Calculated properties

Compound  Space group  Case  experimental value  Method  Remark  Result
RuAl2  P-3m1  on the lattice of CoAl2  -  DFT-PBEsol  -  density of states within about 0.2 eV of the Fermi level 0.584 states/eV per atom; mean Fermi velocity 5.074 10⁵ m/s
Cr$_3$MnSi$_4$  No. 146  -1.6% equibiaxial strain in (0001)  -  DFT-PBE  doubtful  net moment 0.22 μB/atom
PdSi  No. 59  pressurized to 8 GPa  PdSi (Pnma) at ambient pressure: volume 14.51 Å³/atom (diffraction)  DFT-PBE  -  volume 13.9 Å³/atom
Tl3AsSe3  R3m  -  band gap 1.3 eV  GW (G0W0 from PBE)  -  calculated band gap 1.24 eV
perovskite BaZrS$_3$  No. 62  (010) biaxial strain, ε$_∥$ = +3%, ε$_⊥$ = 0  -  DFT-PBEsol  -  mean distance to the nearest neighbour 2.691 Å; shortest distance from Ba to its first shell of neighbours 3.219 Å; longest distance from Ba to its first shell of neighbours 3.489 Å
Mg$_2$ZrO$_4$  No. 227  -  -  WC  -  energy of formation -3.11 eV/atom
Pt$_3$CoGeSi$_3$  No. 6  pressurized to 16 GPa  -  DFT-PBEsol  -  lattice constant a 5.300 Å; lattice constant b 3.461 Å; lattice constant c 5.823 Å; density 12.45 g/cm³; mean distance to the nearest neighbour 2.325 Å
Cr$_6$CoCu  No. 187  -  -  MACE-MPA-0 (machine-learned potential)  -  energy of formation 0.28 eV/atom
CaCdF4  R-3m  +0.75% biaxial strain in the (10-10) plane  -  GLLB-SC  -  calculated band gap 7.78 eV
ordered Si$_{0.5}$Ge$_{0.5}$  No. 51  +2.4% equibiaxial strain in (100)  -  DFT-PBEsol  -  volume 22.3 Å³/atom
rock-salt BaSe  Fm-3m  -0.75% biaxial strain in the (001) plane  unstrained BaSe (Fm-3m): volume 35.94 Å³/atom (diffraction)  r2SCAN+D3(BJ)  -  volume 35.9 Å³/atom
SrMg$_2$N$_2$  No. 164  -1.2% equibiaxial strain in (0001)  -  DFT-PBEsol  -  mean electronic relative permittivity 6.205; long-wavelength refractive index (mean over directions) 2.491
PbZnS$_2$  No. 8  -  -  DFT (LDA)  -  hole mass (harmonic mean over directions) 0.427 m_e
Sb$_2$SeTe$_2$  No. 160  -  Sb2SeTe2 (R-3m): volume 30.32 Å³/atom (302 K, diffraction)  PET-OMAD-S+D3(BJ) (machine-learned potential)  -  volume 27.8 Å³/atom
HfSnO$_4$  No. 13  -1.2% equibiaxial strain in (010)  -  HSE06@PBE  -  calculated smallest direct gap 4.975 eV
SiSn  F-43m  -  -  DFT (LDA)  -  calculated smallest direct gap 0.623 eV
B2 YZn  Pm-3m  -  a = 3.558 Å (β' (ordered beta-brass type), single crystal, 4.2 K, X-ray diffraction)  DFT-PBE  -  lattice constant a 3.580 Å; density 5.585 g/cm³; mean distance to the nearest neighbour 3.100 Å
SrHg2As2  P-3m1  -  -  DFT-r2SCAN  -  density 8.040 g/cm³; mean distance to the nearest neighbour 2.806 Å; lattice constant a 4.519 Å; lattice constant c 7.458 Å; mean distance from the Hg site to its 4 nearest neighbours 2.779 Å
rutile SnO2  P42/mnm  +1.5% uniaxial strain along [001]  -  DFT (LDA)  -  lowest optical phonon at the zone centre (negative if imaginary) 102.1 cm⁻¹
wurtzite GaAs  No. 186  -1.2% equibiaxial strain in (0001)  GaAs (P63mc): highest zone-centre phonon 267 cm⁻¹ (nanostructure, Raman scattering at room temperature)  DFT-r2SCAN  without LO-TO splitting  top optical phonon 274 cm-1
rhombohedral KNbO$_3$  No. 160  -  -  revPBE  -  calculated band gap 2.49 eV
Sr$_2$CaF$_6$  No. 71  +2.4% equibiaxial strain in (001)  -  PET-MAD-S 1.6 (machine-learned potential)  -  energy relative to the unstrained cell 6.598 meV/atom; mean in-plane stress, positive in tension 2.810 GPa
Nb$_5$MoC$_3$As$_3$  No. 156  -  -  PET-MAD-S 1.6 (machine-learned potential)  without LO-TO splitting  top optical phonon 628 cm-1
CoPdSbAs  No. 25  (001) biaxial strain, ε$_∥$ = +2.4%, ε$_⊥$ = 0  -  WC  doubtful: the k-mesh, or the interpolation on it, may be too coarse  density of states within about 0.2 eV of the Fermi level 0.661 states/eV per atom